Calculated properties

With GGA-PBEsol, we obtain for Li2Pd3O4 (Immm) an average volume per atom of 10.9 Å³ per atom.
Calculations on Hf6PtAl2 (P-62m) (at 8 GPa) with OFR2 yield an average volume per atom of 18.7 Å³ per atom.
With LAK, we obtain for TaMoW6 (P4/mmm) an average volume per atom of 16.4 Å³ per atom.
Calculations on Mg3Zr2 (R-3m) with r2SCAN+SOC yield an average volume per atom of 23.3 Å³ per atom.
With GGA-PBEsol, we obtain for InGaSTe (Pm) (-1% biaxial strain in the (001) plane) an average volume per atom of 25.4 Å³ per atom.
With PBEsol+D4, we obtain for KTlO2 (R-3m) an average volume per atom of 15.3 Å³ per atom.
With HSE06+D3(BJ), we obtain for MgV2F6 (C2/m) (remark: not the ground state) an average volume per atom of 12.2 Å³ per atom.
With PET-OMat-S (machine-learned potential), we obtain for CsScS2 (R-3m) an average volume per atom of 26.3 Å³ per atom.
With HSE06 hybrid DFT, we obtain for K2TiRuC6 (Fm-3m) an average volume per atom of 13.7 Å³ per atom.
Calculations on Ca3PbF8 (Pm-3m) (+1.6% biaxial strain in the (001) plane) with PET-OMAD-S (machine-learned potential) yield an average volume per atom of 14.5 Å³ per atom.
Calculations on Cs2Nb2TeSSe4 (P1) with PET-MAD-S 1.6 (machine-learned potential) yield an average volume per atom of 34.1 Å³ per atom.
With HSE06 hybrid DFT, we obtain for RuGa2 (Fddd) an average volume per atom of 13.9 Å³ per atom.
With HSE06 hybrid DFT, we obtain for Rb2SiCl6 (Fm-3m) an average volume per atom of 28.0 Å³ per atom.
Calculations on CsSnBr3 (R-3c) with r2SCAN+rVV10 yield an average volume per atom of 38.2 Å³ per atom.
With GGA-PBEsol, we obtain for TiSi2C3 (P6_3mc) (+3% uniaxial strain along [0001]) an average volume per atom of 11.4 Å³ per atom.
Calculations on Al2Se3 (P3m1) with r2SCAN+D3(BJ) yield an average volume per atom of 22.8 Å³ per atom. Experiment gives Al2Se3 (Cc) a volume of 24.63 Å³/atom (diffraction).
With HSE06 hybrid DFT, we obtain for SnGe7C2 (I-4m2) (+1% biaxial strain in the (100) plane) an average volume per atom of 19.2 Å³ per atom.
Calculations on In3Al3NP5 (P3m1) (+0.5% uniaxial strain along [1-100]) with r2SCAN+D4 yield an average volume per atom of 21.2 Å³ per atom.
With r2SCAN meta-GGA, we obtain for TiPtAg (I4mm) an average volume per atom of 16.2 Å³ per atom.
Calculations on CsRb2Au3P2 (R-3m) with MS0 yield an average volume per atom of 30.3 Å³ per atom.
Calculations on Cs5AuCl4 (I4/mmm) with PET-OMat-S (machine-learned potential) yield an average volume per atom of 45.7 Å³ per atom.
Calculations on Zr3SiS (Cmcm) with r2SCAN meta-GGA yield an average volume per atom of 19.4 Å³ per atom.
Calculations on VRh (Cmmm) (+4.5% biaxial strain in the (100) plane) with r2SCAN meta-GGA yield an average volume per atom of 14.1 Å³ per atom. Experiment gives unstrained VRh (P4/mmm) a volume of 13.58 Å³/atom (diffraction).
With HSE06 hybrid DFT, we obtain for Zr4PbGe (Imma) an average volume per atom of 21.8 Å³ per atom.
With DFT-LDA, we obtain for GaN (P4_2/mnm) an average volume per atom of 12.0 Å³ per atom. In the lab, GaN (P63mc) shows a volume of 11.52 Å³/atom (diffraction).
Calculations on Ca8CdPd3 (P422) with r2SCAN+D3(BJ)-ATM yield an average volume per atom of 28.4 Å³ per atom.
Calculations on Hf2AlC (C2/m) with r2SCAN+SOC yield an average volume per atom of 16.5 Å³ per atom.
With HSEsol, we obtain for ZrAuAl (Amm2) an average volume per atom of 18.0 Å³ per atom.
Calculations on HfPSe (Immm) with GGA-PBEsol yield an average volume per atom of 18.2 Å³ per atom.
With AM05, we obtain for RbKPtC2 (P3m1) an average volume per atom of 25.3 Å³ per atom.
With HSE06 hybrid DFT, we obtain for Zr4Si2CN (P-3m1) (-2.25% biaxial strain in the (0001) plane) an average volume per atom of 15.2 Å³ per atom.
With r2SCAN meta-GGA, we obtain for Au3PSSe3 (Cm) an average volume per atom of 23.9 Å³ per atom.